| Crystal | Symmetry | System | Method | Remark | Result | experiment |
|---|---|---|---|---|---|---|
| MnFeCo | I4mm | +2% [100] uniaxial strain | GGA-PBEsol | - | volume per atom 11.1 Å3/atom | - |
| BiSbN2Cl2 | Cmmm | - | GGA-PBE | - | volume per atom 20.2 Å3/atom | - |
| Ca2Mn2O5 | Pbam | - | HSE06 hybrid DFT | not the ground state | net spin moment 0.89 μ_B/atom | - |
| M'-yttrium orthotantalate | - | -0.5% (100) biaxial strain | GGA-PBEsol | - | effective mass of electrons 1.65 m_e | - |
| Bi2Sb4Se6Te3 | - | sheet, -2.4% equibiaxial in-plane strain | HSE06@PBE | - | calculated direct band gap 1.629 eV | - |
| beta-elemental tin | - | - | GGA-PBE | - | volume per atom 28.4 Å3/atom | volume 27.05 Å³/atom (diffraction) |
| Ti2CN | Pmmn | - | GGA-PBE | - | near-Fermi-level density of states (DOS, window half-width ≈ 0.2 eV) 0.285 states/eV per atom | - |
| Ga2AlN3 | Cm | - | MACE-MPA-0 (machine-learned potential) | - | volume per atom 11.3 Å3/atom | - |